DFT results

At the r²SCAN, at 300 K with vibrations level, ZrBeSi (I41md, No. 109) shows a volume at 300 K with vibrations by r2SCAN of 14.73 Å³ per atom.

According to r²SCAN, at 300 K with vibrations, CsKMg2F6 (Fm-3m, No. 225) has a volume at 300 K with vibrations by r2SCAN of 14.10 Å³ per atom.

At the r²SCAN, at 300 K with vibrations level, Zn5I2O12 (R-3, No. 148) shows a volume at 300 K with vibrations by r2SCAN of 10.83 Å³ per atom.

At the r²SCAN, at 300 K with vibrations level, epsilon-Ag3Sn (Pmmn, No. 59) shows a volume at 300 K with vibrations by r2SCAN of 19.23 Å³ per atom. When Ag3Sn (Pmmn) is measured, the volume is 18.49 Å³/atom (diffraction).

At the r²SCAN, at 300 K with vibrations level, La6Pd13Cd4 (Im-3m, No. 229) shows a volume at 300 K with vibrations by r2SCAN of 21.33 Å³ per atom.

At the r²SCAN+rVV10, at 300 K with vibrations level, HgTl3Bi (I4mm, No. 107) shows a volume at 300 K with vibrations by r2SCAN of 29.86 Å³ per atom.

According to r²SCAN+D4, at 300 K with vibrations, WC-type ZrTe has a volume at 300 K with vibrations by r2SCAN of 24.27 Å³ per atom. In the lab, it shows a volume of 23.68 Å³/atom (diffraction).

At the r²SCAN, at 300 K with vibrations level, Mo6Be2C7 (R-3m) shows a volume at 300 K with vibrations by r2SCAN of 9.63 Å³ per atom.

At the r²SCAN, at 300 K with vibrations level, MnFeCoSi (F-43m, No. 216) shows a volume at 300 K with vibrations by r2SCAN of 10.87 Å³ per atom.

According to r²SCAN, at 300 K with vibrations, CaZnSbH (P4/nmm, No. 129) has a volume at 300 K with vibrations by r2SCAN of 19.83 Å³ per atom.